DFT results

crystal  space group  system  method  valence band maximum below the vacuum level [eV]  experiment
hexagonal La₂O₃  -  (112̄0)-oriented surface, slab thickness = 9.8 Å  HSE06@PBE  4.97  -
ordered GaP₀.₅Sb₀.₅  -  (112̄0)-cut slab, thickness of about 8 Å, with substitution of the outermost Sb by As  HSEsol  5.58  -
gamma-GaSe  -  nanosheet, 1-layer-thick film  WC  5.64  GaSe (phase not stated): ionisation energy = 5.4 eV
HfZrS4  C2/m  sheet, 2 layers  DFT-PBEsol  6.36  -
InAl2BP4  P3m1  (11-20) surface, 7.5 Å film  PBEsol+D3  5.30  -
layered LiCoO2  R-3m  (11-20) surface, 8.5 Å film  DFT (r2SCAN)  4.72  -
rutile TiO₂  -  (100)-oriented surface, slab thickness = 11.5 Å  DFT-PBEsol  7.65  TiO2 (P42/mnm): ionisation energy = 8 eV ((110) face)
rutile HfO₂  -  (100)-oriented surface, slab thickness = 7.2 Å  DFT-PBE  7.42  -